- Si3C (R3m): RPBE (remark: doubtful: it includes the strain energy of another functional's geometry) ΔHf 0.3 eV/atom
- ZnCdMg2O4 (Amm2): DFT (PBE) min. optical phonon freq. at Γ (imag. as negative) 53.98 cm-1, mean high-frequency relative permittivity 3.825, static refractive index n(0) averaged over directions 1.956
- Ni2Fe3 (R-3m), (0001) facet, film thickness 8.2 Å: DFT-LDA work function 3.6 eV
- B2 cobalt aluminide, Zn(Al) center, Zn doping level: 25%: PW91 electronic DOS in a window of about ±0.4 eV centered on the Fermi energy 0.484 states/eV per atom
- AlCuCo (F-43m), (110) facet, film thickness 5.8 Å: DFT (PBEsol) (remark: doubtful) surface energy σ 1.5 J/m²
- L12 Co3Ta: DFT (r2SCAN) volume per atom 12 A^3/atom [experiment: volume 12.36 Å³/atom (diffraction)]
- Ge2Sb2Se5 (P-3m1): r2SCAN+rVV10 directional harmonic mean hole mass ⟨1/mh*⟩⁻¹ 0.190 m_e
- Cr2ZrN3 (Fmmm), neutral V(Zr) center, 24-atom cell, chemical potentials of the pure elements: PET-OMat-S (machine-learned potential) defect formation enthalpy ΔHf 3.8 eV
- rock-salt ZnO (Fm-3m), F substituting for O, 1 in 16: DFT (PBE) substitutional energy 0.1 eV
- Ga2La, (10-11)-cut slab, with a thickness of about 9 Å: DFT (PBEsol) work function 3.5 eV
- PbBaSO5 (Cm): SevenNet-l3i5 (machine-learned potential) K0 33 GPa
- baddeleyite-type titania (P2_1/c), (100) facet, film thickness 9.4 Å: PET-MAD-S 1.6 (machine-learned potential) surface energy σ 1.3 J/m² [experiment: TiO2 (rutile, P42/mnm): mean surface energy 2.2 J/m² (calorimetry)]